TaHfN2 (P4/mmm); WC; average vF 10.38 10⁵ m/s
LaScO3 (lanthanum scandate) (C2/m), pressure: 3 GPa; LDA (remark: doubtful); direction-averaged hole mass mh (harmonic mean) 1.792 m₀
Si5CGe4 (R3m), +3% uniaxial strain along [1-100]; r2SCAN; average transverse strain -0.671 %
Ta4WMoC6 (P3m1); PBEsol; theoretical band gap Eg 0.00 eV
CdHgSeTe (P3m1), -1.5% uniaxial strain along [0001]; Stillinger-Weber (force field); energy difference ΔE with respect to the unstrained lattice 1.355 meV/atom; uniaxial stress (+ tensile, − compressive) -0.942 GPa
BiTe (P-3m1), +3% shear strain between [0001] and [1-100]; PBE+D3(BJ); average distance from each atom to its closest neighbor 3.081 Å; shortest bond length from Bi to its first coordination sphere 3.050 Å; longest Bi bond length in the first coordination shell 3.260 Å
InB4AsSb4 (R3m); AM05; theoretical band gap Eg 0.00 eV
Sc2AlInN4 (Imma), Imma ordering, 46% unlike pairs; rev-vdW-DF2; theoretical band gap Eg 1.38 eV
RbLaCuO3 (Imm2); revTPSS; D(E) averaged from about 0.2 eV below to about 0.2 eV above EF 0.150 states/eV per atom
Rb2AgI3 (P-3m1); PBEsol; softest optical mode frequency at q = 0 (negative if unstable) 33.30 cm-1; orientationally averaged electronic relative permittivity εr,∞ 3.880; static refractive index n(0) averaged over directions 1.970; signed birefringence (nε − nω) -0.108
trigonal tellurium (P3_121), +2% biaxial (0001) strain at constant perpendicular cell length; r2SCAN (remark: without LO-TO splitting); highest Γ-point phonon frequency 145 cm-1; vs observed: unstrained Te (trigonal, P3121): highest zone-centre phonon = 140 cm⁻¹ (300 K, Raman scattering)
CoZnTe2 (P3m1); MACE-MPA-0 (machine-learned potential); bulk modulus B0 39 GPa
Al3B5N8 (Pmm2), pressure: 3 GPa; HSE06@PBE; theoretical smallest valence-to-conduction band gap at the same k-point 4.946 eV
AgC12 (P6/mmm); LDA; D(E) averaged from about 0.4 eV below to about 0.4 eV above EF 0.093 states/eV per atom
ordered Si0.5Ge0.5 (P3m1); PBE; theoretical smallest valence-to-conduction band gap at the same k-point 0.534 eV
ordered ZnSe0.25S0.75 (P-43m), pressure: 5 GPa; LDA; theoretical band gap Eg 2.28 eV
In3GaP3As (Pmm2), -1.2% biaxial strain in the (001) plane; PET-OMat-S+D3(BJ) (machine-learned potential); energy difference ΔE with respect to the unstrained lattice 1.983 meV/atom; mean in-plane stress σ∥ (positive = tensile) -1.084 GPa
Y2Sc2InN5 (I4mm), +2% (001) biaxial strain; HSE06; theoretical smallest valence-to-conduction band gap at the same k-point 1.340 eV
HfRhGe (P-62m), +1% strain applied along the [0001] axis; r2SCAN; D(E) averaged from about 0.2 eV below to about 0.2 eV above EF 0.546 states/eV per atom; energy difference ΔE with respect to the unstrained lattice 0.620 meV/atom; uniaxial stress (+ tensile, − compressive) 1.483 GPa
ordered AlAs0.75P0.25 (P3m1); AM05; electron effective mass m* 0.36 m₀
MnFeGe2 (P2_1), +0.8% strain applied along the [100] axis; PET-OMat-S (machine-learned potential); atomic volume 13.2 Å3/atom
erniggliite (Tl2As2SnS6), +2.4% biaxial (0001) strain at constant perpendicular cell length; HSE06@PBE; theoretical smallest valence-to-conduction band gap at the same k-point 1.463 eV; vs observed: unstrained Tl2As2SnS6 (P-3): band gap = 1.68 eV (powder, diffuse reflectance)
Sb4S3Se3 (P21/m), -1% biaxial strain in the (001) plane; r²SCAN+D3(BJ); direction-averaged hole mass mh (harmonic mean) 0.724 m₀; energy difference ΔE with respect to the unstrained lattice 1.387 meV/atom; mean in-plane stress σ∥ (positive = tensile) -0.818 GPa
GeInSbS4 (I-4m2); PBE; E_form -0.25 eV per atom
GaAl2 (P-3m1), +3% uniaxial strain along [0001], other dimensions held; PBE; softest optical mode frequency at q = 0 (negative if unstable) 53.72 cm-1
zinc-blende Sn0.5Ge0.5; WC; D(E) averaged from about 0.2 eV below to about 0.2 eV above EF 0.071 states/eV per atom
AgHF2 (silver hydrogen fluoride) (R-3m); rSCAN; theoretical smallest valence-to-conduction band gap at the same k-point 1.910 eV
C14 Laves phase ThMn2 (P6_3/mmc); r2SCAN; atomic volume 20.3 Å3/atom
BiTeCl (P63mc), +1.5% uniaxial strain along [0001]; rVV10; softest optical mode frequency at q = 0 (negative if unstable) 19.36 cm-1
Cd2Ge2N3Br3 (R3), on the lattice of Cd2Ge2N3Cl3; HSE06; theoretical smallest valence-to-conduction band gap at the same k-point 1.127 eV
WReS2Te2 (P-6m2); PBEsol; D(E) averaged from about 0.2 eV below to about 0.2 eV above EF 0.334 states/eV per atom
Si5Ge3 (P-43m), at 2 GPa; GW (G₀W₀@PBE); theoretical smallest valence-to-conduction band gap at the same k-point 0.883 eV